Relaxed structures from a DFT study of Rh on Bi's site in Bi2Se3 (R-3m)

They can include metastable forms and reference structures, such as a clean host or a free molecule. Learned potentials proposed many of the starting structures, and made any amorphous part.

A periodic cell (Bi19RhSe30), relaxed in HSE06:
50
Lattice="-10.3616 3.5894 0 -4.1447 -4.7858 -9.76 -6.217 -5.9823 9.76" pbc="T T T"
Se -4.162 -4.783 -9.753
Bi -12.412 -2.391 -7.799
Bi -8.287 -2.405 -7.81
Se -14.522 -3.591 -6.316
Se -10.341 -3.61 -6.297
Se -6.245 -3.609 -6.291
Se -12.411 0.042 -6.286
Se -16.591 -4.803 -3.426
Se -12.47 -4.798 -3.411
Se -8.297 -4.791 -3.411
Se -14.512 -1.215 -3.435
Se -10.312 -1.222 -3.402
Se -6.233 -1.196 -3.419
Bi -18.672 -5.966 -1.877
Bi -14.532 -5.996 -1.912
Bi -10.376 -5.989 -1.875
Bi -6.225 -5.985 -1.902
Bi -12.448 -2.409 -1.882
Bi -8.303 -2.379 -1.905
Bi -4.146 -2.391 -1.917
Bi -10.353 1.226 -1.89
Se -16.596 -7.178 0.016
Se -12.44 -7.18 0.012
Se -8.307 -7.203 0.003
Se -10.355 -3.583 0.001
Se -8.298 0.004 0.01
Se -4.161 0 -0.005
Se -5.986 -3.713 0.144
Se -14.488 -3.338 0.156
Se -12.65 -0.119 0.15
Rh -14.498 -1.194 1.585
Bi -8.226 -4.78 1.924
Bi -16.534 -4.737 1.92
Bi -12.448 -4.737 1.913
Bi -6.201 -1.276 1.907
Bi -2.098 -1.265 1.908
Bi -10.425 -1.204 1.908
Bi -10.368 -8.358 1.987
Se -5.861 -5.779 3.122
Se -4.148 -2.79 3.118
Se -12.779 -2.193 3.123
Se -14.491 -5.951 3.449
Se -8.302 -2.413 3.443
Se -10.326 -5.941 3.48
Se -8.263 -7.178 6.327
Se -14.573 -3.63 6.347
Se -6.229 -3.588 6.342
Se -10.399 -3.535 6.341
Bi -12.464 -4.789 7.904
Bi -8.286 -4.77 7.881

A periodic cell (Bi19RhSe30, charge +4), relaxed in HSE06:
50
Lattice="-10.3616 3.5894 0 -4.1447 -4.7858 -9.76 -6.217 -5.9823 9.76" pbc="T T T"
Se -4.174 -4.777 -9.755
Bi -8.276 -2.477 -7.831
Bi -12.369 -2.305 -7.737
Se -10.335 -3.617 -6.259
Se -6.221 -3.641 -6.306
Se -14.519 -3.502 -6.287
Se -12.393 0.105 -6.28
Se -16.617 -4.759 -3.454
Se -12.508 -4.79 -3.466
Se -8.31 -4.765 -3.474
Se -14.544 -1.211 -3.448
Se -10.319 -1.237 -3.43
Se -6.161 -1.201 -3.418
Bi -12.54 -2.396 -1.974
Bi -8.31 -2.413 -1.975
Bi -10.368 -6.013 -1.948
Bi -6.264 -5.988 -1.905
Bi -18.671 -5.932 -1.889
Bi -14.534 -5.944 -1.943
Bi -4.127 -2.389 -1.895
Bi -10.393 1.198 -1.912
Se -12.459 -7.154 -0.006
Se -8.326 -7.19 -0.01
Se -4.117 -0.002 -0.035
Se -16.612 -7.153 0.056
Se -10.242 -3.621 0.127
Se -14.525 -3.251 0.107
Se -5.96 -3.664 0.153
Se -12.584 -0.137 0.192
Se -8.388 -0.045 0.179
Rh -14.489 -1.054 1.526
Bi -10.359 -8.344 1.947
Bi -12.575 -4.866 1.86
Bi -16.496 -4.843 1.863
Bi -8.457 -4.695 1.858
Bi -6.163 -1.257 1.928
Bi -2.035 -1.207 1.874
Bi -10.231 -1.037 1.904
Se -4.091 -2.75 3.09
Se -13.346 -2.359 3.34
Se -15.661 -2.314 3.327
Se -14.516 -6.066 3.434
Se -10.433 -5.894 3.424
Se -8.222 -2.363 3.44
Se -8.223 -7.192 6.294
Se -6.216 -3.592 6.289
Se -10.423 -3.517 6.322
Se -14.56 -3.664 6.409
Bi -12.371 -4.772 7.844
Bi -8.252 -4.803 7.851

A periodic cell (Bi19RhSe30, charge +3, net moment 1 μB), relaxed in HSE06:
50
Lattice="-10.3616 3.5894 0 -4.1447 -4.7858 -9.76 -6.217 -5.9823 9.76" pbc="T T T"
Bi -8.27 -2.477 -7.827
Bi -12.364 -2.314 -7.757
Se -10.332 -3.624 -6.287
Se -6.209 -3.62 -6.301
Se -14.498 -3.511 -6.291
Se -12.376 0.09 -6.28
Se -16.605 -4.779 -3.458
Se -8.303 -4.771 -3.464
Se -14.5 -1.202 -3.464
Se -12.489 -4.8 -3.444
Se -10.296 -1.226 -3.43
Se -6.173 -1.188 -3.432
Bi -12.519 -2.391 -1.97
Bi -8.292 -2.41 -1.979
Bi -14.537 -5.95 -1.945
Bi -10.366 -6.012 -1.926
Bi -6.247 -5.992 -1.923
Bi -18.672 -5.938 -1.891
Bi -4.13 -2.385 -1.906
Bi -10.394 1.212 -1.914
Se -10.387 -10.743 -0.011
Se -8.294 -7.178 -0.01
Se -16.602 -7.146 0.047
Se -12.439 -7.142 0.012
Se -4.135 -0.004 -0.035
Se -5.976 -3.688 0.123
Se -10.246 -3.622 0.116
Se -14.501 -3.28 0.096
Se -8.416 -0.036 0.147
Se -12.604 -0.13 0.155
Rh -14.495 -1.072 1.497
Bi -8.453 -4.683 1.847
Bi -10.353 -8.353 1.948
Bi -12.573 -4.863 1.867
Bi -16.502 -4.841 1.855
Bi -6.164 -1.255 1.897
Bi -2.042 -1.21 1.879
Bi -10.245 -1.021 1.892
Se -4.119 -2.748 3.074
Se -13.379 -2.352 3.333
Se -15.695 -2.3 3.298
Se -14.518 -6.056 3.435
Se -10.414 -5.898 3.423
Se -8.26 -2.351 3.416
Se -8.245 -7.167 6.293
Se -6.226 -3.589 6.299
Se -10.442 -3.529 6.317
Se -14.566 -3.658 6.401
Bi -12.38 -4.769 7.845
Bi -8.253 -4.794 7.855

A periodic cell (Bi19RhSe30, charge +2, net moment 2 μB), relaxed in HSE06:
50
Lattice="-10.3616 3.5894 0 -4.1447 -4.7858 -9.76 -6.217 -5.9823 9.76" pbc="T T T"
Se -4.168 -4.792 -9.741
Bi -12.413 -2.389 -7.805
Bi -8.29 -2.409 -7.807
Se -14.524 -3.587 -6.314
Se -10.342 -3.633 -6.287
Se -6.245 -3.613 -6.286
Se -12.424 0.038 -6.284
Se -16.598 -4.789 -3.447
Se -12.457 -4.793 -3.423
Se -8.272 -4.798 -3.429
Se -14.511 -1.206 -3.424
Se -10.302 -1.228 -3.419
Se -6.187 -1.197 -3.434
Bi -18.663 -5.961 -1.894
Bi -14.523 -5.999 -1.927
Bi -10.369 -5.995 -1.894
Bi -6.226 -5.99 -1.905
Bi -12.442 -2.415 -1.887
Bi -8.297 -2.378 -1.938
Bi -4.142 -2.392 -1.899
Bi -10.338 1.235 -1.917
Se -16.589 -7.169 0.016
Se -12.446 -7.164 0.001
Se -8.31 -7.203 0.006
Se -10.338 -3.591 0
Se -8.287 0.004 0.008
Se -4.173 0.012 0.004
Se -5.982 -3.745 0.184
Se -14.486 -3.319 0.183
Se -12.664 -0.132 0.177
Rh -14.507 -1.185 1.619
Bi -16.547 -4.756 1.917
Bi -8.253 -4.774 1.921
Bi -12.46 -4.745 1.925
Bi -6.218 -1.266 1.919
Bi -2.087 -1.255 1.922
Bi -10.422 -1.191 1.901
Bi -10.373 -8.366 1.984
Se -5.885 -5.774 3.121
Se -4.163 -2.787 3.137
Se -12.767 -2.185 3.132
Se -8.32 -2.399 3.445
Se -14.495 -5.951 3.464
Se -10.331 -5.935 3.486
Se -8.295 -7.197 6.333
Se -14.562 -3.624 6.318
Se -6.238 -3.606 6.33
Se -10.383 -3.532 6.331
Bi -12.448 -4.785 7.891
Bi -8.291 -4.77 7.885

A periodic cell (Bi19RhSe30, charge +2), relaxed in DD-RSH-CAM:
50
Lattice="-10.3616 3.5894 0 -4.1447 -4.7858 -9.76 -6.217 -5.9823 9.76" pbc="T T T"
Bi -8.272 -2.477 -7.795
Bi -12.366 -2.331 -7.743
Se -10.325 -3.616 -6.26
Se -6.211 -3.616 -6.263
Se -14.484 -3.53 -6.266
Se -12.382 0.078 -6.255
Se -16.594 -4.792 -3.455
Se -8.305 -4.774 -3.461
Se -14.48 -1.215 -3.483
Se -6.222 -1.169 -3.453
Se -12.477 -4.803 -3.437
Se -10.307 -1.222 -3.433
Bi -12.504 -2.374 -1.96
Bi -8.288 -2.401 -1.969
Bi -18.667 -5.951 -1.88
Bi -14.538 -5.955 -1.937
Bi -10.367 -6.01 -1.91
Bi -6.238 -5.983 -1.917
Bi -4.136 -2.377 -1.92
Bi -10.394 1.221 -1.906
Se -10.375 -10.74 -0.012
Se -8.283 -7.176 0.004
Se -12.431 -7.142 0.03
Se -4.132 -0.017 -0.024
Se -16.593 -7.143 0.059
Se -5.992 -3.683 0.096
Se -10.252 -3.63 0.126
Se -14.498 -3.32 0.103
Se -12.629 -0.11 0.115
Se -8.434 -0.033 0.137
Rh -14.5 -1.115 1.497
Bi -8.419 -4.671 1.848
Bi -12.563 -4.855 1.892
Bi -16.505 -4.831 1.873
Bi -6.149 -1.261 1.898
Bi -2.062 -1.228 1.897
Bi -10.275 -1.023 1.887
Bi -10.357 -8.36 1.97
Se -4.126 -2.757 3.087
Se -15.699 -2.304 3.313
Se -13.376 -2.35 3.343
Se -10.39 -5.902 3.442
Se -8.297 -2.344 3.42
Se -14.519 -6.049 3.463
Se -8.231 -7.144 6.28
Se -6.22 -3.587 6.303
Se -10.447 -3.548 6.316
Se -14.552 -3.659 6.394
Bi -12.392 -4.776 7.848
Bi -8.247 -4.792 7.859

A periodic cell (Bi19RhSe30, charge +1, net moment 1 μB), relaxed in DD-RSH-CAM:
50
Lattice="-10.3616 3.5894 0 -4.1447 -4.7858 -9.76 -6.217 -5.9823 9.76" pbc="T T T"
Se -4.162 -4.782 -9.748
Bi -12.408 -2.399 -7.793
Bi -8.282 -2.411 -7.792
Se -14.521 -3.588 -6.299
Se -10.333 -3.613 -6.274
Se -6.232 -3.613 -6.268
Se -12.405 0.039 -6.264
Se -6.211 -1.184 -3.462
Se -16.593 -4.798 -3.442
Se -12.452 -4.798 -3.426
Se -8.273 -4.798 -3.433
Se -14.493 -1.207 -3.447
Se -10.3 -1.226 -3.433
Bi -18.671 -5.97 -1.888
Bi -14.529 -5.995 -1.925
Bi -10.369 -5.998 -1.885
Bi -6.222 -5.988 -1.906
Bi -12.439 -2.41 -1.889
Bi -8.29 -2.377 -1.935
Bi -4.146 -2.386 -1.915
Bi -10.346 1.23 -1.916
Se -16.583 -7.172 0.021
Se -12.431 -7.166 0.016
Se -8.289 -7.2 0.011
Se -10.338 -3.584 0
Se -8.314 0.003 -0.005
Se -4.182 0.002 -0.001
Se -5.995 -3.732 0.164
Se -14.472 -3.345 0.17
Se -12.678 -0.129 0.154
Rh -14.514 -1.208 1.603
Bi -16.543 -4.753 1.928
Bi -8.243 -4.763 1.927
Bi -12.456 -4.732 1.935
Bi -6.21 -1.265 1.914
Bi -2.097 -1.267 1.918
Bi -10.426 -1.189 1.907
Bi -10.368 -8.369 1.994
Se -5.883 -5.775 3.132
Se -4.165 -2.79 3.126
Se -12.783 -2.184 3.141
Se -14.483 -5.95 3.488
Se -10.322 -5.937 3.507
Se -8.328 -2.402 3.458
Se -8.295 -7.184 6.31
Se -14.579 -3.625 6.304
Se -6.24 -3.604 6.331
Se -10.4 -3.538 6.321
Bi -12.461 -4.781 7.883
Bi -8.294 -4.767 7.883

A periodic cell (Bi19RhSe30), relaxed in DD-RSH-CAM:
50
Lattice="-10.3616 3.5894 0 -4.1447 -4.7858 -9.76 -6.217 -5.9823 9.76" pbc="T T T"
Se -4.161 -4.784 -9.752
Bi -12.412 -2.391 -7.792
Bi -8.287 -2.405 -7.804
Se -14.522 -3.59 -6.298
Se -10.34 -3.61 -6.281
Se -6.245 -3.61 -6.275
Se -12.411 0.043 -6.269
Se -14.512 -1.216 -3.451
Se -16.592 -4.804 -3.443
Se -12.469 -4.798 -3.428
Se -8.298 -4.793 -3.426
Se -10.312 -1.223 -3.418
Se -6.233 -1.195 -3.436
Bi -18.671 -5.968 -1.884
Bi -14.532 -5.994 -1.918
Bi -10.376 -5.989 -1.881
Bi -6.224 -5.986 -1.907
Bi -12.447 -2.408 -1.889
Bi -8.301 -2.381 -1.909
Bi -4.146 -2.39 -1.924
Bi -10.355 1.224 -1.895
Se -16.595 -7.177 0.017
Se -12.441 -7.179 0.013
Se -8.307 -7.202 0.004
Se -10.353 -3.582 0.002
Se -8.3 0.001 0.011
Se -4.16 -0.001 -0.004
Se -5.987 -3.712 0.143
Se -12.65 -0.118 0.148
Se -14.489 -3.34 0.155
Rh -14.499 -1.194 1.592
Bi -8.225 -4.78 1.93
Bi -16.533 -4.736 1.926
Bi -12.449 -4.737 1.919
Bi -6.201 -1.276 1.913
Bi -2.098 -1.266 1.913
Bi -10.425 -1.204 1.915
Bi -10.368 -8.358 1.993
Se -5.858 -5.776 3.137
Se -4.148 -2.793 3.131
Se -12.783 -2.191 3.136
Se -14.491 -5.95 3.466
Se -10.327 -5.939 3.497
Se -8.302 -2.411 3.461
Se -8.263 -7.178 6.309
Se -14.571 -3.631 6.33
Se -6.229 -3.588 6.326
Se -10.4 -3.537 6.324
Bi -12.464 -4.788 7.897
Bi -8.288 -4.77 7.873

A periodic cell (Bi19RhSe30, charge +4), relaxed in DD-RSH-CAM:
50
Lattice="-10.3616 3.5894 0 -4.1447 -4.7858 -9.76 -6.217 -5.9823 9.76" pbc="T T T"
Se -4.166 -4.779 -9.754
Bi -8.28 -2.473 -7.821
Bi -12.372 -2.312 -7.726
Se -6.228 -3.631 -6.282
Se -14.516 -3.513 -6.265
Se -12.408 0.109 -6.267
Se -10.332 -3.608 -6.233
Se -16.617 -4.759 -3.47
Se -12.511 -4.785 -3.486
Se -8.318 -4.762 -3.495
Se -14.545 -1.221 -3.467
Se -10.324 -1.238 -3.446
Se -6.178 -1.199 -3.436
Bi -10.37 -6.008 -1.961
Bi -12.535 -2.388 -1.975
Bi -8.311 -2.409 -1.977
Bi -6.265 -5.979 -1.909
Bi -18.669 -5.939 -1.893
Bi -14.535 -5.939 -1.95
Bi -4.131 -2.39 -1.905
Bi -10.387 1.194 -1.915
Se -12.465 -7.155 -0.011
Se -8.334 -7.191 -0.015
Se -4.109 -0.003 -0.03
Se -16.611 -7.156 0.059
Se -5.962 -3.66 0.145
Se -10.24 -3.626 0.128
Se -14.531 -3.263 0.1
Se -12.586 -0.127 0.18
Se -8.387 -0.042 0.181
Rh -14.488 -1.069 1.532
Bi -12.57 -4.851 1.871
Bi -16.497 -4.825 1.876
Bi -8.437 -4.695 1.865
Bi -6.157 -1.264 1.937
Bi -2.043 -1.216 1.887
Bi -10.249 -1.047 1.901
Bi -10.369 -8.339 1.951
Se -4.088 -2.758 3.109
Se -15.665 -2.309 3.338
Se -14.518 -6.063 3.446
Se -10.426 -5.89 3.437
Se -13.346 -2.357 3.351
Se -8.225 -2.364 3.454
Se -8.209 -7.193 6.279
Se -6.205 -3.593 6.272
Se -10.411 -3.523 6.309
Se -14.543 -3.67 6.396
Bi -12.368 -4.778 7.837
Bi -8.246 -4.806 7.845

A periodic cell (Bi19RhSe30, charge +3, net moment 1 μB), relaxed in DD-RSH-CAM:
50
Lattice="-10.3616 3.5894 0 -4.1447 -4.7858 -9.76 -6.217 -5.9823 9.76" pbc="T T T"
Bi -8.272 -2.472 -7.82
Bi -12.367 -2.318 -7.746
Se -10.331 -3.617 -6.263
Se -6.215 -3.62 -6.283
Se -14.504 -3.517 -6.276
Se -12.384 0.096 -6.269
Se -16.606 -4.777 -3.471
Se -12.494 -4.795 -3.463
Se -8.31 -4.768 -3.482
Se -14.507 -1.212 -3.477
Se -6.19 -1.186 -3.453
Se -10.306 -1.23 -3.445
Bi -12.517 -2.385 -1.969
Bi -8.293 -2.406 -1.98
Bi -10.368 -6.008 -1.937
Bi -6.25 -5.982 -1.922
Bi -18.67 -5.941 -1.897
Bi -14.537 -5.945 -1.948
Bi -4.132 -2.382 -1.917
Bi -10.391 1.206 -1.918
Se -10.386 -10.75 -0.009
Se -16.606 -7.152 0.048
Se -8.303 -7.181 -0.011
Se -12.445 -7.145 0.007
Se -4.127 -0.004 -0.034
Se -5.975 -3.675 0.114
Se -10.243 -3.624 0.118
Se -14.506 -3.287 0.095
Se -12.606 -0.119 0.146
Se -8.413 -0.036 0.152
Rh -14.495 -1.085 1.508
Bi -12.566 -4.85 1.877
Bi -16.501 -4.829 1.866
Bi -8.431 -4.685 1.852
Bi -6.16 -1.261 1.905
Bi -2.049 -1.217 1.885
Bi -10.263 -1.035 1.89
Bi -10.359 -8.346 1.955
Se -4.114 -2.756 3.088
Se -13.371 -2.35 3.347
Se -15.693 -2.302 3.314
Se -14.517 -6.053 3.449
Se -10.405 -5.894 3.437
Se -8.26 -2.353 3.431
Se -8.224 -7.167 6.274
Se -6.219 -3.588 6.28
Se -10.432 -3.531 6.306
Se -14.554 -3.662 6.389
Bi -12.38 -4.775 7.837
Bi -8.25 -4.796 7.845

A periodic cell (Bi19RhSe30, charge +2, net moment 2 μB), relaxed in DD-RSH-CAM:
50
Lattice="-10.3616 3.5894 0 -4.1447 -4.7858 -9.76 -6.217 -5.9823 9.76" pbc="T T T"
Se -4.165 -4.79 -9.741
Bi -12.414 -2.395 -7.796
Bi -8.293 -2.409 -7.798
Se -14.525 -3.589 -6.293
Se -10.342 -3.626 -6.267
Se -6.248 -3.616 -6.27
Se -12.422 0.04 -6.269
Se -16.596 -4.795 -3.463
Se -6.195 -1.194 -3.453
Se -12.46 -4.794 -3.444
Se -8.279 -4.797 -3.446
Se -14.508 -1.205 -3.442
Se -10.303 -1.227 -3.435
Bi -18.661 -5.961 -1.899
Bi -14.523 -5.993 -1.933
Bi -10.371 -5.991 -1.901
Bi -6.225 -5.987 -1.911
Bi -12.44 -2.411 -1.892
Bi -8.295 -2.378 -1.941
Bi -4.143 -2.391 -1.904
Bi -10.341 1.232 -1.922
Se -16.588 -7.167 0.018
Se -12.447 -7.166 0.002
Se -8.31 -7.2 0.006
Se -10.342 -3.591 -0.002
Se -8.288 0.006 0.005
Se -4.17 0.012 0.005
Se -5.987 -3.743 0.179
Se -14.487 -3.327 0.178
Se -12.659 -0.131 0.169
Rh -14.504 -1.189 1.618
Bi -8.247 -4.773 1.932
Bi -16.544 -4.746 1.924
Bi -12.458 -4.739 1.933
Bi -6.216 -1.274 1.929
Bi -2.091 -1.266 1.927
Bi -10.425 -1.198 1.91
Bi -10.374 -8.362 1.992
Se -5.88 -5.771 3.133
Se -4.159 -2.795 3.149
Se -12.77 -2.184 3.147
Se -14.498 -5.949 3.479
Se -10.335 -5.937 3.508
Se -8.316 -2.4 3.471
Se -8.291 -7.194 6.313
Se -14.558 -3.622 6.306
Se -6.234 -3.605 6.314
Se -10.381 -3.534 6.315
Bi -12.45 -4.787 7.884
Bi -8.291 -4.77 7.878
